1. LiFePO4 (I-4), spins ferromagnetic: PBEsol total magnetic moment per atom 0.6 μB/atom [experimental value: LiFePO4 (orthorhombic olivine, Pnma): saturation moment per atom 0.6286 μB (single crystal, in a saturating field, 5 K, pulsed-field magnetization)]
2. Ga2BP3 (No. 44), 5 GPa: PBE+D4 calculated Eg (direct) 1.123 eV
3. Pb3Zr2S7 (No. 139): PBEsol calculated band gap 0.3 eV
4. In2GaN3 (No. 139): PBEsol calculated Eg (direct) 0.948 eV
5. BaCaTi2O6 (No. 25): MACE-MPA-0 (machine-learned potential) atomic volume 13 Å³ per atom
6. Zn5SeTe4 (I-4): PBE calculated band gap 1.0 eV
7. Mg2C2O3S3 (No. 5): SevenNet-l3i5 (machine-learned potential) atomic volume 18 Å³ per atom
8. As3Se2S (No. 164), 20 GPa: PBEsol density of states N(E) averaged over approximately EF ± 0.2 eV 0.413 states/eV per atom
9. Hg4S3Se (No. 156), with the lattice vectors of Cd4S3Se: PBEsol compression modulus 65 GPa
10. Zr3MoC4 (No. 12), uniaxial [001] strain of +4.5%: PBEsol longest C–neighbour distance in the first coordination sphere 2.417 Å, average lateral strain -0.951 %
11. cubic perovskite RbGeI3: PBEsol formation energy -0.9 eV per atom
12. GeSb2Se2Te2 (Imm2): MACE-MPA-0 (machine-learned potential) (remark: without LO-TO splitting) highest phonon wavenumber at q = 0 (without LO–TO splitting) 192 cm⁻¹